{"compound": "ScBi2FeO6", "space_group": "R3", "system": "+2.25% biaxial strain in the (0001) plane, other dimensions held", "method": "PBEsol", "remark": "not the ground state; without LO-TO splitting", "highest optical phonon frequency at Γ [cm-1]": 601}
{"compound": "AlB5As6", "space_group": "P-6m2", "method": "SevenNet-l3i5+D3(BJ) (machine-learned potential)", "remark": "without LO-TO splitting", "highest optical phonon frequency at Γ [cm-1]": 762}
{"compound": "TlAlPAs", "space_group": "Pmn2_1", "method": "PBEsol", "remark": "without LO-TO splitting", "highest optical phonon frequency at Γ [cm-1]": 408}
{"compound": "V2MnCoAs2", "space_group": "R3m", "method": "PET-OMat-S (machine-learned potential)", "remark": "without LO-TO splitting", "highest optical phonon frequency at Γ [cm-1]": 321}
{"compound": "In2SeS", "space_group": "P-6m2", "method": "PBE+D3", "remark": "without LO-TO splitting", "highest optical phonon frequency at Γ [cm-1]": 270}
{"compound": "Al3SbAs2", "space_group": "P3m1", "system": "on the lattice of Ga3SbAs2", "method": "PET-OMAD-S (machine-learned potential)", "remark": "without LO-TO splitting", "highest optical phonon frequency at Γ [cm-1]": 359}
{"compound": "TaGa3", "space_group": "I4/mmm", "method": "LDA", "remark": "without LO-TO splitting", "highest optical phonon frequency at Γ [cm-1]": 232}
{"compound": "diamond cubic Si", "space_group": "Fd-3m", "method": "LDA", "remark": "without LO-TO splitting", "highest optical phonon frequency at Γ [cm-1]": 512, "observed": "highest zone-centre phonon = 520 cm⁻¹ (Raman scattering)"}
{"compound": "ScBiO2S", "space_group": "I4mm", "system": "on the lattice of ScBiO2Se", "method": "PBEsol", "remark": "without LO-TO splitting", "highest optical phonon frequency at Γ [cm-1]": 506}
{"compound": "B2NP", "space_group": "P-3m1", "method": "PET-OMat-S (machine-learned potential)", "remark": "without LO-TO splitting", "highest optical phonon frequency at Γ [cm-1]": 753}
{"compound": "ScGaAl2N4", "space_group": "P2/m", "method": "PBEsol", "remark": "without LO-TO splitting", "highest optical phonon frequency at Γ [cm-1]": 715}
{"compound": "magnesium germanium nitride", "space_group": "P3m1", "system": "+4.5% shear strain between [1-100] and [0001]", "method": "PBEsol", "remark": "without LO-TO splitting", "highest optical phonon frequency at Γ [cm-1]": 816}
{"compound": "Si5GeP8", "space_group": "Pm", "method": "PBE", "remark": "without LO-TO splitting", "highest optical phonon frequency at Γ [cm-1]": 528}
{"compound": "CuPt-ordered InP0.5As0.5", "method": "PET-OMat-S+D3(BJ) (machine-learned potential)", "remark": "without LO-TO splitting", "highest optical phonon frequency at Γ [cm-1]": 302}
{"compound": "ordered MgS0.25Te0.75", "space_group": "P-4m2", "system": "-0.75% biaxial strain in the (001) plane", "method": "PBE", "remark": "without LO-TO splitting", "highest optical phonon frequency at Γ [cm-1]": 310}
{"compound": "antifluorite Li2S", "space_group": "Fm-3m", "system": "-1% biaxial strain in the (001) plane", "method": "AM05", "remark": "without LO-TO splitting", "highest optical phonon frequency at Γ [cm-1]": 388, "observed": "unstrained Li2S (Fm-3m): highest zone-centre phonon = 373 cm⁻¹ (powder, Raman spectroscopy)"}
{"compound": "ordered AlAs0.5Sb0.5", "space_group": "R3m", "system": "+2.4% biaxial strain in the (10-10) plane", "method": "PBE", "remark": "without LO-TO splitting", "highest optical phonon frequency at Γ [cm-1]": 325}
{"compound": "ordered Sn0.25Ge0.25Si0.5O2", "space_group": "Cmmm", "method": "PBE", "remark": "without LO-TO splitting", "highest optical phonon frequency at Γ [cm-1]": 835}
{"compound": "BaSnO2", "space_group": "P4mm", "method": "rev-vdW-DF2", "remark": "without LO-TO splitting", "highest optical phonon frequency at Γ [cm-1]": 316}
{"compound": "KLiTe", "space_group": "P4/nmm", "method": "SevenNet-l3i5 (machine-learned potential)", "remark": "without LO-TO splitting", "highest optical phonon frequency at Γ [cm-1]": 283}
{"compound": "Al2GeSiO7", "space_group": "Cm", "method": "r²SCAN", "remark": "without LO-TO splitting", "highest optical phonon frequency at Γ [cm-1]": 1125}
{"compound": "La2HfN2Te2", "space_group": "P-6m2", "method": "MACE-MPA-0 (machine-learned potential)", "remark": "without LO-TO splitting", "highest optical phonon frequency at Γ [cm-1]": 479}
{"compound": "ordered Ba0.5Ca0.5SnO3", "space_group": "Pm", "method": "rigid-ion Morse (force field)", "remark": "doubtful; without LO-TO splitting", "highest optical phonon frequency at Γ [cm-1]": 798}
{"compound": "chromium oxide bromide", "system": "2D form", "method": "r²SCAN", "remark": "without LO-TO splitting", "highest optical phonon frequency at Γ [cm-1]": 609}